Simulation summary

Ru2ZnO6 [P321] by r²SCAN → average volume per atom 10.2 Å^3/atom
BiCo5Y12 [Immm] by r²SCAN → average volume per atom 25.1 Å^3/atom
ZrHf3C2 [R-3m] by r²SCAN → average volume per atom 16.7 Å^3/atom
O3-CrKS2 by r²SCAN+rVV10 → average volume per atom 20.1 Å^3/atom; vs expt.: volume = 19.99 Å³/atom (diffraction)
SiTe [R3m] by r²SCAN+rVV10 → average volume per atom 24.7 Å^3/atom
InSiS3 [I4/m] by r²SCAN+rVV10 → average volume per atom 26.2 Å^3/atom
Zr2B [R-3m] by r²SCAN → average volume per atom 17.0 Å^3/atom
Sm3Mn4Sn4 [Immm] by r²SCAN → average volume per atom 23.2 Å^3/atom
VSbO5 [C2/c] by HSE06 → average volume per atom 14.4 Å^3/atom
Fe15O16 [P1] by r²SCAN+U → average volume per atom 10.5 Å^3/atom
Rb2Zn(SO4)2·6H2O [P21/c] by r²SCAN+U+rVV10 → average volume per atom 10.6 Å^3/atom; vs expt.: volume = 11.05 Å³/atom (293 K, diffraction)
ZrHfO4 [P21/c] by r²SCAN → average volume per atom 12.7 Å^3/atom
Ga2Sr3O6 [P-1] by r²SCAN → average volume per atom 16.0 Å^3/atom
CdSiP2 [I-42d] by r²SCAN → average volume per atom 21.2 Å^3/atom
BeGeAs2 [I-42d] by r²SCAN → average volume per atom 19.8 Å^3/atom
CuFeO3 [R-3] by r²SCAN+U → average volume per atom 9.8 Å^3/atom